Computed values

r2SCAN+D3(BJ)-ATM run on hexagonal ordered In0.5Ga0.5S (P-6m2) finished: mean atomic volume = 24.1 Å3/atom
r²SCAN run on orthorhombic FeSb2S4 (Pnma), at 9 GPa (remark: doubtful) finished: calculated energy gap = 0.53 eV
r2SCAN+rVV10 run on trigonal HfSnNbSe6 (P3m1) (remark: doubtful: it includes the strain energy of another functional's geometry) finished: enthalpy of formation = -0.95 eV atom⁻¹
AM05 run on rhombohedral Ba2PCl (R-3m) finished: mean atomic volume = 35.2 Å3/atom [measured: volume = 35.15 Å³/atom (diffraction)]
r²SCAN run on trigonal MgCdHgTe3 (P3m1) finished: lowest Γ-point phonon frequency excluding acoustic modes (imaginary reported as negative) = 23.02 cm^-1
PET-OMAD-S (machine-learned potential) run on monoclinic BiSbSTe2 (Cm) (remark: without LO-TO splitting) finished: highest phonon wavenumber at q = 0 (without LO–TO splitting) = 217 cm^-1
PBE run on ε-Cu3Sn (Pmmn) finished: mean atomic volume = 14.7 Å3/atom [measured: volume = 14.05 Å³/atom (diffraction)]
PBE run on cubic ordered Mg0.75Zn0.25O (Pm-3m) finished: calculated energy gap = 2.23 eV